DFT results

Crystal & Space group & System & Method & Remark & Result & experiment \\
\hline
CaZnOS & P6$_{3}$mc & on the r2SCAN structure & r2SCAN0 & - & calculated band gap 5.1 eV & optical gap = 4.5 eV (the peak of the host exciton's band, not its onset, at 10 K, by luminescence excitation spectroscopy, on a powder) \\
TbB$_{4}$ & P4/mbm & - & r²SCAN & - & stiffness matrix element C44 117 GPa; stiffness matrix element C66 141 GPa & - \\
orthorhombic GdScO$_{3}$ & - & - & optB88-vdW & - & a 5.768 Å; b-axis lattice constant 7.959 Å; lattice parameter c 5.493 Å & a = 5.481, c = 7.929 Å (orthorhombic perovskite, Pbnm setting, on the paper's own axes) \\
FeAl$_{2}$O$_{4}$ spinel & - & - & BEEF-vdW & - & bulk modulus B 184 GPa & bulk modulus = 211 GPa \\
rock-salt RbF & Fm-3m & - & optB86b-vdW & - & V/N 22 Å3/atom & volume = 22.43 Å³/atom (diffraction) \\
body-centered tetragonal In & - & - & optB86b-vdW & - & shear modulus (isotropic average) 7.80 GPa; isotropic Young's modulus 22.0 GPa; polycrystalline Poisson's ratio ν 0.408; stiffness matrix element C11 66.4 GPa; stiffness matrix element C12 22.8 GPa; stiffness matrix element C13 33.6 GPa & shear modulus = 3.68 GPa (A6), Young's modulus = 10.8 GPa (in tension), Poisson's ratio = 0.4498 (tetragonal), C11 = 45.35 GPa (bct, single crystal, 300 K), C12 = 39.5 GPa (single crystal, 293 K), C13 = 41.51 GPa (tetragonal, single crystal, 300 K, adiabatic) \\
cubic Ag$_{3}$PO$_{4}$ & - & on the r2SCAN structure & HSE06 with spin-orbit coupling & - & calculated minimum direct band gap 1.88 eV & - \\
MoBr3 & Pmmn & - & MS2 & - & formation enthalpy -0.7 eV per atom & MoBr3 (phase not stated): formation enthalpy = -284 kJ/mol (298 K) \\
Cs2W3O9(TeO3) & P63 & - & PBE0, Reuss's bound, as under hydrostatic pressure & - & bulk modulus B 39 GPa & - \\
wolframite NiWO$_{4}$ & - & - & optB86b-vdW & in its own antiferromagnetic order & magnetic moment per atom 0.0 Bohr magnetons per atom & - \\
hexagonal VB$_{2}$ & - & - & BEEF-vdW & - & formation enthalpy -0.7 eV per atom & formation enthalpy = -212.1 kJ/mol (298 K, solute-solvent drop calorimetry) \\
inverse spinel NiFe2O4 & Imma & - & PBE+U & in the model cell's axes, which needn't be the real crystal's & stiffness matrix element C11 278 GPa; stiffness matrix element C12 110 GPa; stiffness matrix element C13 131 GPa; stiffness matrix element C33 242 GPa; stiffness matrix element C44 77.8 GPa; stiffness matrix element C66 54.8 GPa & - \\